| formula | symmetry | system | method | remark | result | measured |
|---|---|---|---|---|---|---|
| orthorhombic Au3Ag3Sn2 | #25 | -1.6% uniaxial strain along [010] | PBEsol | doubtful | density of states within about 0.2 eV of the Fermi energy 0.318 states/eV per atom | - |
| rock-salt VC | - | - | PBE | - | D_calc 5.818 g/cm3; average distance from each atom to its closest neighbor 2.079 Å; a 4.158 Å; average nearest-neighbor distance at the 6-coordinate V site 2.079 Å | density 5.77 g/cm³ (face-centred cubic), a = 4.182 Å (293 K) |
| monoclinic NiP2 | #15 | +1.6% biaxial strain in the (100) plane, other dimensions held | HSEsol | doubtful: the k-points may have missed a band edge, or a crossing of bands | computed band gap 1.22 eV | unstrained NiP2 (monoclinic, C2/c): band gap 0.5 eV (polycrystal, thermal gap, extrapolated to 0 K, resistivity versus temperature) |
| monoclinic TiNbGe2Si2 | #5 | -0.5% uniaxial strain along [100] | PBEsol | - | a 4.854 Å; b-axis lattice constant 8.417 Å; lattice parameter c 4.975 Å; D_calc 6.394 g/cm3; average distance from each atom to its closest neighbor 2.574 Å; minimum first-shell distance around Ge 2.559 Å | - |
| γ-Fe2SiO4 | - | -1.5% biaxial strain in the (001) plane | PBE | - | density of states within about 0.4 eV of the Fermi energy 0.421 states/eV per atom; near-EF spin polarization -99.73 %; maximum spin magnetic moment on a single atom 3.578 μ_B; half-trace of the in-plane stress tensor (compression negative) -5.006 GPa | unstrained Fe2SiO4 (Pnma): ordered moment 4 μB (for Fe, 4.2 K, Fe II site) |
| monoclinic InGaAlP3 | #8 | at 4 GPa | PBE | - | static dielectric constant ε0 12.0 | - |
| rhombohedral K2ClBr | #166 | -3% biaxial strain in the (0001) plane | r2SCAN+rVV10 | - | computed minimum direct band gap 5.157 eV | - |
| tetragonal MgLu2TiO6 | #123 | on the lattice of MgLa2TiO6 | PBE | - | electron effective mass 0.60 m0 | - |
| PtSi | Fm-3m | - | PBE | - | D_calc 11.51 g/cm3; average distance from each atom to its closest neighbor 2.525 Å; a 5.050 Å; minimum nearest-neighbour distance for Pt 2.525 Å | PtSi (MnP type, Pnma): density 12.4 g/cm³ |
| trigonal MgZn2O3 | #156 | +0.75% biaxial strain in the (0001) plane | r2SCAN | - | energy relative to the unstrained structure 0.840 meV per atom; half-trace of the in-plane stress tensor (compression negative) 1.542 GPa | - |
| trigonal Ir2AgCuAl12 | #156 | at 15 GPa | PBEsol | - | atomic volume 14.2 A^3/atom | - |
| tetragonal Pb2TeS | #123 | - | PBE | - | atomic volume 31.5 A^3/atom | - |
| RuCo | P3m1 | - | MACE-MPA-0 (machine-learned potential) | - | atomic volume 12.6 A^3/atom | - |
| KInSe2 | P-4m2 | - | B3PW91 | - | computed minimum direct band gap 2.167 eV | KInSe2 (C2/c): optical gap 2.71 eV (at an unstated temperature, from a Tauc plot of absorption, on a film) |
| rock-salt ScS | - | - | PBE | - | compression modulus 100 GPa | - |
| tetragonal SnZnTe2 | #140 | - | PET-OMAD-S (machine-learned potential) | - | largest normal-mode wavenumber at the simulation cell's Brillouin-zone center 128.3 cm-1 | - |